crystal  symmetry  case  method  remark  calculated band gap [eV]  experiment
As1 Ba1 F1 Hg1  #129  P = 4.5 GPa  N12-SX  -  0.00  -
Mo2 S1 Se3  #156  biaxial ε∥ = -3%, (0001) plane  GW (G0W0 from PBE)  -  1.32  -
Li2In2SiS6  Cc  -  LDA  -  1.99  band gap = 3.61 eV (powder)
Ga4 Se1 Si2 Te1  #82  P = 4 GPa  HSE06  -  1.36  -
KRb3Li4Te4  I4mm  -1.5% biaxial strain in the (001) plane  HISS  -  3.44  -
Ag1 In1 Mg1 Ru1  #111  -  r2SCAN  -  0.00  -
C5H5BrClN  #29  -  HSE06+D3(BJ)  -  4.09  -
Li2 Na1 Rh3 S6  #148  -  HSE06  -  2.11  -
Ti2WAl2  C2/m  -2.4% biaxial strain in the (001) plane  rSCAN  -  0.00  -
Mg4 S1 Se2 Te1  #21  -  HSE12s  -  3.22  -
Nb3 Pt8 Zr1  #71  -  HSE06  -  0.00  -
Al2 Ca2 F2 Ge1 O8 Si1  #5  -  DD-PBE0  -  8.42  -
Ta2 W3  #166  -  vdW-DF-cx  -  0.00  -
In1 O4 Sn1  #119  -  LAK  -  0.00  -
As1 Rb3 S4  #217  -  HSE06  -  3.42  -
C12H14N2O2S4  P21/c  -  LDA  -  1.38  -
SbI3  P-31m  -  HSE06  -  2.34  SbI3 (R-3): band gap = 2.3 eV
Mo1 Se6 Ta1 Ti1  #156  -  HISS  -  0.00  -
Hf1 O3 Pb1  #99  -  HSE06  -  3.21  Hf1 O3 Pb1 (perovskite, Pbam): band gap = 3.4 eV (optical measurement)
Al1 Ga4 In1 N6  #65  uniaxial strain ∥ [001]: +1.6%, transverse dimensions constant  HISS  -  2.03  -
Ag1 Cd1 Ga1 Se1 Te2  #9  biaxial ε∥ = -1.5%, (100) plane  r2SCAN  -  0.53  -
AgC6F5  Cmcm  +1.12% shear strain between [001] and [100]  HSE06+D3  -  4.14  -
ZnSiO3  Ibam  -2% uniaxial strain along [001]  DD-r²SCANH  -  7.85  -
Pb2IrO4  P4/mmm  on the lattice of Ba2IrO4  r2SCAN  -  0.57  -
CrPt3Te8  C2/m  -  HSE12s  -  0.00  -
B1 N6 Sc4 Y1  #10  -  PBEsol  doubtful: the gap is so narrow that the bands may be crossed or inverted  0.11  -
Ag2 As1 Ca1 P1 Sr1  #164  biaxial ε∥ = +3%, (0001) plane  HSE06  -  0.43  -
cubic Laves phase NbCr2  -  P = 4.5 GPa  rVV10  -  0.00  -
C14H16N2Te6  P-1  at 4 GPa  r²SCAN+D3(BJ)  -  0.30  -
C4H20Cl6Ir2O6  #2  biaxial ε∥ = +1.6%, (001) plane  r²SCANh  -  3.40  -
Sb1 Sc1 Se3  #11  biaxial ε∥ = -0.8%, (001) plane  vdW-DF3-opt2  -  0.61  -
L12 FePd3  #221  P = 7.5 GPa  r²SCAN+SOC  -  0.00  FePd3 (Pm-3m) at ambient pressure: band gap = 0 eV (a metal, no gap)